Calculations on α-PbF2 (space group Pnma) (-0.5% biaxial strain in the (010) plane) with DFT (PBEsol) yield an average volume per atom of 16 Å³/atom. In the lab, unstrained PbF2 (Pnma) shows a volume of 16.01 Å³/atom (diffraction).
With PET-OMat-S (machine-learned potential), we obtain for CaMnBi2 (space group P4/nmm) (-1% biaxial strain in the (110) plane) an average volume per atom of 28 Å³/atom. Experimentally, unstrained CaMnBi2 (P4/nmm) has a volume of 28.05 Å³/atom (diffraction).
Calculations on hexagonal-diamond Ge (space group P6_3/mmc, no. 194) (+0.5% strain applied along the [11-20] axis) with DFT-LDA yield an average volume per atom of 22 Å³/atom. When unstrained Ge (Fd-3m) is measured, the volume is 22.64 Å³/atom (298 K, diffraction).
With SevenNet-0 (machine-learned potential), we obtain for AuLi2KO2 (space group I4mm, no. 107) (+1% strain applied along the [110] axis) an average volume per atom of 15 Å³/atom.
With DFT (PBE), we obtain for VTaCN (space group P3m1, no. 156) (biaxially strained by +3% in the (10-10) plane) an average volume per atom of 11 Å³/atom.
Calculations on LuNi2B2C (space group I4/mmm) with PET-OMat-S (machine-learned potential) yield an average volume per atom of 11 Å³/atom.
Calculations on MoNbSe4 (space group P-6m2, no. 187) (biaxially strained by -1.5% in the (0001) plane) with GFN1-xTB (tight binding) (remark: doubtful: it relaxed to a cell whose proportions differ from the given one's by over 8%) yield an average volume per atom of 18 Å³/atom.
Calculations on ordered KCl0.5Br0.5 (space group P4/mmm, no. 123) (under 3 GPa pressure) with PET-MAD-S 1.6+D3(BJ) (machine-learned potential) yield an average volume per atom of 29 Å³/atom.